First-principles data

GGA-PBE predicts that Cd3SeTe2 (P3m1) has a lattice parameter a of 4.585 angstrom and a c-axis length of 11.22 angstrom.
GGA-PBEsol gives rock-salt CsH (Fm-3m) a lattice parameter a of 6.261 angstrom, a crystal density of 3.624 g/cc, a nearest-neighbor distance averaged over all atoms of 3.131 angstrom and an average distance d_avg from Cs to the 6 nearest atoms of 3.131 angstrom. In the lab, it shows a = 6.39 Å (powder, 300 K) and a density of 3410 kg/m³ (298 K).
GGA-PBE gives CSTi4 (F222) a lattice parameter a of 6.309 angstrom, a lattice parameter b of 6.313 angstrom, a c-axis length of 9.317 angstrom, a crystal density of 4.216 g/cc, a nearest-neighbor distance averaged over all atoms of 2.151 angstrom and an average distance d_avg from S to the 6 nearest atoms of 2.267 angstrom.
GGA-PBE predicts that a copper-for-iridium substitution (Cu(Ir)) in Ir2Sr (Fd-3m) (site fraction 1/16) has a lattice parameter a of 7.748 angstrom, an average nearest-neighbor distance at the 6-coordinate dopant site of 2.775 angstrom and a ΔV_atom/V_atom of -0.107 %.
DFT-LDA gives cubic perovskite O3SrZr a lattice parameter a of 4.103 angstrom, a crystal density of 5.454 g/cc, a nearest-neighbor distance averaged over all atoms of 2.221 angstrom and an average distance d_avg from Zr to the 6 nearest atoms of 2.051 angstrom. When it is measured, a = 4.154 Å (cubic perovskite) and the density is 5.48 g/cm³ (cubic perovskite, pycnometry).
DFT-LDA predicts that a sulfur-for-nitrogen substitution (S(N)) (next to 3 Mo and 3 Ti) in Mo3N4Ti (P-3m1) (6.25% S doping) has a lattice parameter a of 2.844 angstrom, a c-axis length of 11.25 angstrom, an average nearest-neighbor distance at the 6-coordinate dopant site of 2.268 angstrom and a ΔV_atom/V_atom of 2.771 %.
GGA-PBEsol predicts that TaNbVC3 (P-6) has a lattice parameter a of 5.050 angstrom, a c-axis length of 2.958 angstrom, a crystal density of 9.173 g/cc, a nearest-neighbor distance averaged over all atoms of 2.094 angstrom and an average distance d_avg from C to the 5 nearest atoms of 2.119 angstrom.
GGA-PBE gives Al substituting for Sn (next to 4 Ge) in Sn3CGe2 (P3m1) (1 in 12) a lattice parameter a of 4.078 angstrom, a c-axis length of 10.27 angstrom, an average nearest-neighbor distance at the 4-coordinate dopant site of 2.457 angstrom and a ΔV_atom/V_atom of -2.503 %.
GGA-PBEsol predicts that an antimony-for-germanium substitution (Sb(Ge)) in GePd2Si (Pmn21) (-3% biaxial strain in the (010) plane (indexed on the ordered cell), 12.5% Sb doping) has a lattice parameter a of 3.330 angstrom, a lattice parameter b of 6.042 angstrom, a c-axis length of 5.986 angstrom, an average nearest-neighbor distance at the 8-coordinate dopant site of 2.760 angstrom and a ΔV_atom/V_atom of 1.592 %.
PBE+D3(BJ) predicts that a selenium-for-chlorine substitution (Se(Cl)) in CdCl2-type Cl2Ni (R-3m) (12.5% Se doping, -4.5% biaxial strain in the (0001) plane) has a lattice parameter a of 3.293 angstrom, a c-axis length of 17.62 angstrom, an average nearest-neighbor distance at the 3-coordinate dopant site of 2.362 angstrom and a ΔV_atom/V_atom of 0.052 %.
GGA-PBEsol predicts that O substituting for N (site 6 of 6) in In5AlN6 (P3m1) (1 in 18) has a lattice parameter a of 3.467 angstrom, a c-axis length of 16.98 angstrom, an average nearest-neighbor distance at the 4-coordinate dopant site of 2.208 angstrom and a ΔV_atom/V_atom of 0.579 %.
r²SCAN predicts that S substituting for B (site 1 of 2) in YSc3B8 (P6/mmm) (1 in 16) has a lattice parameter a of 6.390 angstrom, a c-axis length of 3.676 angstrom, an average nearest-neighbor distance at the 3-coordinate dopant site of 1.973 angstrom and a ΔV_atom/V_atom of 1.834 %.
GGA-PBEsol gives C2N3Nb3Zr2 (Cm) a lattice parameter a of 10.50 angstrom, a lattice parameter b of 3.197 angstrom, a c-axis length of 7.744 angstrom, a crystal density of 7.743 g/cc, a nearest-neighbor distance averaged over all atoms of 2.199 angstrom and a conventional unit-cell parameter β of 119.5 deg.
rev-vdW-DF2 gives an indium-for-germanium substitution (In(Ge)) in GeSb2Se4 (R3m) (site fraction 1/4) a lattice parameter a of 4.039 angstrom, a c-axis length of 38.84 angstrom, an average nearest-neighbor distance at the 3-coordinate dopant site of 2.746 angstrom and a ΔV_atom/V_atom of 0.617 %.
GGA-PBE gives MgSc2N2F2 (F-43m) a lattice parameter a of 9.106 angstrom, a crystal density of 3.171 g/cc, a nearest-neighbor distance averaged over all atoms of 2.060 angstrom and an average distance d_avg from Mg to the 4 nearest atoms of 2.095 angstrom.
GGA-PBEsol predicts that a tantalum-for-hafnium substitution (Ta(Hf)) in t-HfO2 (-2% biaxial strain in the (001) plane, 1/8 doping) has a lattice parameter a of 3.481 angstrom, a c-axis length of 5.177 angstrom, an average nearest-neighbor distance at the 4-coordinate dopant site of 2.007 angstrom and a ΔV_atom/V_atom of -0.486 %.
DFT-LDA gives Ta substituting for Nb in NaNbO3 (R3c) (1 in 8) a lattice parameter a of 5.427 angstrom, a c-axis length of 13.56 angstrom, an average nearest-neighbor distance at the 6-coordinate dopant site of 1.975 angstrom and a ΔV_atom/V_atom of 0.000 %.
GGA-PBEsol gives a hafnium-for-antimony substitution (Hf(Sb)) (site 2 of 4) in S3Sb4Te3 (P1) (site fraction 1/12) a lattice parameter a of 4.107 angstrom, a lattice parameter b of 6.946 angstrom, a c-axis length of 10.21 angstrom, an average nearest-neighbor distance at the 6-coordinate dopant site of 2.717 angstrom and a ΔV_atom/V_atom of 0.995 %.
r²SCAN gives Sn substituting for In (site 1 of 2) in InGaAlSb3 (P1) (1 in 4) a lattice parameter a of 4.452 angstrom, a lattice parameter b of 7.291 angstrom, a c-axis length of 11.80 angstrom, an average nearest-neighbor distance at the 4-coordinate dopant site of 2.880 angstrom and a ΔV_atom/V_atom of 1.031 %.
GGA-PBE gives Cd5MgS3Te3 (Pm) a lattice parameter a of 7.631 angstrom, a lattice parameter b of 4.422 angstrom, a c-axis length of 10.77 angstrom and a conventional unit-cell parameter β of 90.75 deg.
GGA-PBE predicts that Cu6PtGa (P4/mmm) has a lattice parameter a of 3.751 angstrom and a c-axis length of 7.308 angstrom.
r²SCAN predicts that a germanium-for-boron substitution (Ge(B)) in calcite-type BGaO3 (R-3c) (site fraction 1/8) has a lattice parameter a of 4.630 angstrom, a c-axis length of 14.30 angstrom, an average nearest-neighbor distance at the 3-coordinate dopant site of 1.771 angstrom and a ΔV_atom/V_atom of 3.270 %.
r²SCAN gives CGeMgS (Pmm2) a lattice parameter a of 3.345 angstrom, a lattice parameter b of 3.635 angstrom and a c-axis length of 5.496 angstrom.
r²SCAN gives an antimony-for-tin substitution (Sb(Sn)) (site 2 of 6) in Ge3Si5Sn6 (Cm) (16.7% Sb doping) a lattice parameter a of 18.54 angstrom, a lattice parameter b of 4.257 angstrom, a c-axis length of 10.11 angstrom, an average nearest-neighbor distance at the 4-coordinate dopant site of 2.791 angstrom and a ΔV_atom/V_atom of 0.473 %.
GGA-PBE gives C2GeSi3 (Pmm2) a lattice parameter a of 3.128 angstrom, a lattice parameter b of 10.61 angstrom and a c-axis length of 4.838 angstrom.
GGA-PBE gives a fluorine-for-oxygen substitution (F(O)) in MgO2Zn (P-4m2) (site fraction 1/16) a lattice parameter a of 3.304 angstrom, a c-axis length of 4.592 angstrom, an average nearest-neighbor distance at the 4-coordinate dopant site of 2.203 angstrom and a ΔV_atom/V_atom of 2.173 %.
r²SCAN predicts that YNiC2 (Amm2) has a lattice parameter a of 3.609 angstrom, a lattice parameter b of 4.490 angstrom and a c-axis length of 5.984 angstrom. In the lab, YNiC2 (Amm2) shows a = 3.573, b = 4.508, c = 6.035 Å (orthorhombic CeNiC2-type, Amm2 setting, powder XRD, on the paper's own axes).
GGA-PBEsol predicts that PtSeTe (P3m1) has a lattice parameter a of 3.916 angstrom and a c-axis length of 4.937 angstrom.
r2SCAN+D3(BJ) gives a chlorine-for-selenium substitution (Cl(Se)) (site 1 of 4) in MoReSe8W2 (Pmm2) (site fraction 1/16) a lattice parameter a of 3.259 angstrom, a lattice parameter b of 13.03 angstrom, a c-axis length of 5.710 angstrom, an average nearest-neighbor distance at the 3-coordinate dopant site of 2.503 angstrom and a ΔV_atom/V_atom of -1.235 %.
GGA-PBEsol predicts that a phosphorus-for-antimony substitution (P(Sb)) in AlSb (site fraction 1/16) has a lattice parameter a of 6.111 angstrom, an average nearest-neighbor distance at the 4-coordinate dopant site of 2.426 angstrom and a ΔV_atom/V_atom of -2.198 %.
GGA-PBEsol predicts that Mn2SSe (R-3m) has a lattice parameter a of 3.658 angstrom and a c-axis length of 17.69 angstrom.
GGA-PBE gives Pd substituting for Ni in K2NiAs2 (C2/c) (1 in 6) a lattice parameter a of 6.617 angstrom, a lattice parameter b of 14.21 angstrom, a c-axis length of 5.835 angstrom, an average nearest-neighbor distance at the 4-coordinate dopant site of 2.535 angstrom and a ΔV_atom/V_atom of 1.278 %.